DFT results

| Crystal | Symmetry | Functional | Remark | Result | expt. |
|---|---|---|---|---|---|
| GdAgGe | P-62m | rVV10 | - | lattice parameter a 7.281 angstrom; unit-cell parameter c 4.277 angstrom | a = 7.154, c = 4.237 Å (single crystal, single-crystal X-ray diffraction) |
| W10O29 | P2/m | revPBE+D3 | D3 may have made this false | lattice parameter a 12.137 angstrom; b 3.802 angstrom; unit-cell parameter c 24.172 angstrom; unit-cell angle β 93.41 deg | a = 12.08, b = 3.782, c = 23.62 Å (polycrystal, powder X-ray diffraction, on the paper's own axes) |
| KFeO2 (potassium ferrite) | Pbca | revPBE | - | lattice parameter a 5.764 angstrom; b 11.525 angstrom; unit-cell parameter c 16.131 angstrom | a = 5.577, b = 11.227, c = 15.89 Å (diffraction, on the paper's own axes) |
| perovskite OsNaO3 | - | DFT-PBEsol | - | lattice parameter a 5.364 angstrom; b 7.544 angstrom; unit-cell parameter c 5.312 angstrom | a = 5.384, b = 7.58, c = 5.328 Å (synchrotron powder XRD, on the paper's own axes) |
| tetragonal Ru2Ge3 | - | MS2 | - | lattice parameter a 5.693 angstrom; unit-cell parameter c 9.222 angstrom | a = 5.709 Å (tetragonal Ru2Si3 type, x-ray diffraction) |
| Ba(N3)2 (barium azide) | P2_1/m | r2SCAN+D3 | - | lattice parameter a 5.436 angstrom; b 4.362 angstrom; unit-cell parameter c 9.599 angstrom; unit-cell angle β 99.34 deg | a = 5.448, b = 4.399, c = 9.613 Å (single crystal, single-crystal X-ray diffraction, on the paper's own axes) |
| BiCuOSe (bismuth copper oxyselenide) | P4/nmm | r2SCAN0 | - | lattice parameter a 3.900 angstrom; unit-cell parameter c 8.982 angstrom | a = 3.921, c = 8.913 Å (ZrCuSiAs-type tetragonal, powder, XRD refinement) |
| B31 nickel monosilicide | - | revPBE+D3 | - | lattice parameter a 5.072 angstrom; b 3.333 angstrom; unit-cell parameter c 5.478 angstrom | a = 5.175, b = 3.332, c = 5.609 Å (diffraction, on the paper's own axes) |
| orthorhombic Ag8SiS6 | - | revPBE+D3 | it relaxed far from the starting structure | lattice parameter a 14.816 angstrom; b 7.228 angstrom; unit-cell parameter c 10.421 angstrom | a = 15.024, b = 7.428, c = 10.533 Å (diffraction, on the paper's own axes) |
| AlNb2C MAX phase | P6_3/mmc | revPBE+D3 | - | lattice parameter a 3.064 angstrom; unit-cell parameter c 13.754 angstrom | a = 3.1, c = 13.8 Å (MAX phase) |
| cubic silicon hexaboride | - | AM05 | - | lattice parameter a 4.110 angstrom | a = 4.13 Å (diffraction) |
| Pd3Li2B | P4_332 | B3LYP | - | lattice parameter a 6.863 angstrom | a = 6.753 Å (diffraction) |
| MnGa4 | Im-3m | AM05 | - | lattice parameter a 5.515 angstrom | a = 5.596 Å (cubic PtHg4 type, 300 K, powder X-ray diffraction) |
| Nd10OSe14 | I41/acd | BEEF-vdW | - | lattice parameter a 15.838 angstrom; unit-cell parameter c 20.946 angstrom | a = 15.598, c = 20.629 Å (293 K, diffraction) |
| thio-LISICON Li4GeS4 | - | DFT-PBEsol | - | lattice parameter a 14.036 angstrom; b 7.705 angstrom; unit-cell parameter c 6.081 angstrom | a = 14.034, b = 7.755, c = 6.15 Å (diffraction, on the paper's own axes) |
| tetragonal thallium indium diselenide | I4/mcm | vdW-DF3-opt2 | - | lattice parameter a 8.054 angstrom; unit-cell parameter c 6.891 angstrom | a = 8.075 Å |
| NH4Cl | P-43m | r2SCAN0 | - | lattice parameter a 3.830 angstrom | - |
| β1-trinickel silicide | - | r2SCAN+rVV10 | - | lattice parameter a 3.455 angstrom | a = 3.5 Å (L1_2) |
| Zn3P2S8 | P-4n2 | rev-vdW-DF2 | - | lattice parameter a 7.758 angstrom; unit-cell parameter c 9.155 angstrom | a = 7.823, c = 9.053 Å (diffraction) |
| AuCu3-type Pt3Lu | - | HSE06+D3 | - | lattice parameter a 3.987 angstrom | a = 4.027 Å (X-ray powder diffraction) |
| LuIr2 | Fd-3m | DFT (r2SCAN) | - | lattice parameter a 7.463 angstrom | a = 7.453 Å (diffraction) |
| bixbyite scandium oxide | - | AM05 | - | lattice parameter a 9.798 angstrom | a = 9.86 Å |
| chalcopyrite copper aluminum disulfide | - | revTPSS | - | lattice parameter a 5.297 angstrom; unit-cell parameter c 10.492 angstrom | a = 5.323, c = 10.44 Å (chalcopyrite, 298 K) |
| CaAlSiN3 (CASN) | Cc | rVV10 | - | lattice parameter a 9.926 angstrom; b 5.700 angstrom; unit-cell parameter c 5.085 angstrom; unit-cell angle β 90.11 deg | - |